{"formula": "Au5Mo", "sg": "P-62m, No. 189", "xc": "EAM (force field)", "remark": "without LO-TO splitting", "ω_max(Γ) [cm⁻¹]": 138}
{"formula": "BaPO3", "sg": "Fm-3m", "xc": "MACE-MPA-0 (machine-learned potential)", "remark": "without LO-TO splitting", "ω_max(Γ) [cm⁻¹]": 549}
{"formula": "Zn4S2SeTe", "sg": "I-42m, No. 121", "xc": "Stillinger-Weber (force field)", "remark": "without LO-TO splitting", "ω_max(Γ) [cm⁻¹]": 430}
{"formula": "TiIr2Al5", "sg": "I4/mmm", "xc": "MACE-MPA-0 (machine-learned potential)", "remark": "without LO-TO splitting", "ω_max(Γ) [cm⁻¹]": 330}
{"formula": "KNaMnCl6", "sg": "P312", "xc": "MACE-MPA-0 (machine-learned potential)", "remark": "without LO-TO splitting", "ω_max(Γ) [cm⁻¹]": 309}
{"formula": "Cu3GeS4", "sg": "Pmn21, No. 31", "xc": "MACE-MPA-0 (machine-learned potential)", "remark": "without LO-TO splitting", "ω_max(Γ) [cm⁻¹]": 319}
{"formula": "Ge2SnSSe2", "sg": "P-3m1, No. 164", "xc": "AM05", "remark": "without LO-TO splitting", "ω_max(Γ) [cm⁻¹]": 218}
{"formula": "InSrBa2O", "sg": "P4/mmm, No. 123", "xc": "HSEsol", "remark": "without LO-TO splitting", "ω_max(Γ) [cm⁻¹]": 240}
{"formula": "Ag2ScNaCl6", "sg": "R3, No. 146", "xc": "PBEsol", "remark": "without LO-TO splitting", "ω_max(Γ) [cm⁻¹]": 286}
{"formula": "InAuNiPd", "sg": "Pmmm, No. 47", "xc": "PET-OMat-S (machine-learned potential)", "remark": "without LO-TO splitting", "ω_max(Γ) [cm⁻¹]": 190}
{"formula": "Ag2LiPS4", "sg": "I-42m, No. 121", "xc": "PBEsol", "remark": "without LO-TO splitting", "ω_max(Γ) [cm⁻¹]": 496}
{"formula": "Sb2RuFeO6", "sg": "P4/mmm", "xc": "MACE-MPA-0 (machine-learned potential)", "remark": "without LO-TO splitting", "ω_max(Γ) [cm⁻¹]": 647}
{"formula": "Ni7Mo", "sg": "Fm-3m, No. 225", "xc": "PBEsol", "remark": "without LO-TO splitting", "ω_max(Γ) [cm⁻¹]": 289}
{"formula": "AgCN", "sg": "P6mm, No. 183", "expt.": "AgCN (R3m): highest zone-centre phonon = 2164 cm⁻¹ (powder, infrared spectroscopy)", "xc": "PBEsol+D3(BJ)", "remark": "doubtful: it relaxed to a cell whose proportions differ from the given one's by over 8%; without LO-TO splitting", "ω_max(Γ) [cm⁻¹]": 2250}
{"formula": "Zn3S2Se", "sg": "P63mc", "case": "at 4 GPa", "xc": "PBEsol", "remark": "without LO-TO splitting", "ω_max(Γ) [cm⁻¹]": 358}
{"formula": "LuHgPb", "sg": "P63/mmc", "xc": "HSE06", "remark": "without LO-TO splitting", "ω_max(Γ) [cm⁻¹]": 122}
{"formula": "Al2Pu", "sg": "P6/mmm, No. 191", "xc": "PBEsol", "remark": "not the ground state; without LO-TO splitting", "ω_max(Γ) [cm⁻¹]": 326}
{"formula": "Ti2WTaC4", "sg": "C2/m, No. 12", "xc": "PBEsol", "remark": "without LO-TO splitting", "ω_max(Γ) [cm⁻¹]": 718}
{"formula": "InNi6Sb", "sg": "P4/mmm, No. 123", "xc": "PET-OMat-S (machine-learned potential)", "remark": "without LO-TO splitting", "ω_max(Γ) [cm⁻¹]": 250}
{"formula": "NbBi2LiO6", "sg": "P21/c, No. 14", "xc": "PBEsol", "remark": "without LO-TO splitting", "ω_max(Γ) [cm⁻¹]": 679}
{"formula": "ordered Mg0.5Zn0.5Se", "sg": "R3m, No. 160", "xc": "PBEsol", "remark": "without LO-TO splitting", "ω_max(Γ) [cm⁻¹]": 323}
{"formula": "LaCu3Al2", "sg": "P6/mmm", "xc": "PBEsol", "remark": "without LO-TO splitting", "ω_max(Γ) [cm⁻¹]": 319}
{"formula": "TiSSe", "case": "isolated sheet, +2% in-plane uniaxial strain perpendicular to the shortest lattice vector", "xc": "SevenNet-l3i5 (machine-learned potential)", "remark": "without LO-TO splitting", "ω_max(Γ) [cm⁻¹]": 349}
{"formula": "W5Ta4", "sg": "P-3m1, No. 164", "xc": "PBEsol", "remark": "without LO-TO splitting", "ω_max(Γ) [cm⁻¹]": 200}
{"formula": "PbFe2Ca3O9", "sg": "P-3m1, No. 164", "xc": "PET-OMat-S (machine-learned potential)", "remark": "without LO-TO splitting", "ω_max(Γ) [cm⁻¹]": 683}
{"formula": "PtIrMnTi", "sg": "Pmmm, No. 47", "xc": "PBEsol", "remark": "without LO-TO splitting", "ω_max(Γ) [cm⁻¹]": 263}
{"formula": "Ga3Y", "sg": "Pm-3m, No. 221", "case": "at the lattice parameters of YPt3", "xc": "PBEsol", "remark": "without LO-TO splitting", "ω_max(Γ) [cm⁻¹]": 254}
{"formula": "V4N", "sg": "Pm-3m, No. 221", "xc": "LDA", "remark": "without LO-TO splitting", "ω_max(Γ) [cm⁻¹]": 752}
{"formula": "InCu2BaS4", "sg": "I-42m, No. 121", "xc": "SevenNet-0 (machine-learned potential)", "remark": "without LO-TO splitting", "ω_max(Γ) [cm⁻¹]": 292}
{"formula": "TlHF2", "sg": "P63/mmc, No. 194", "xc": "Hartree-Fock", "remark": "without LO-TO splitting", "ω_max(Γ) [cm⁻¹]": 1404}
{"formula": "TiCaS3", "sg": "Pm-3m, No. 221", "xc": "LDA", "remark": "without LO-TO splitting", "ω_max(Γ) [cm⁻¹]": 402}
{"formula": "GaBNAs", "sg": "Cmm2, No. 35", "xc": "rVV10", "remark": "without LO-TO splitting", "ω_max(Γ) [cm⁻¹]": 1168}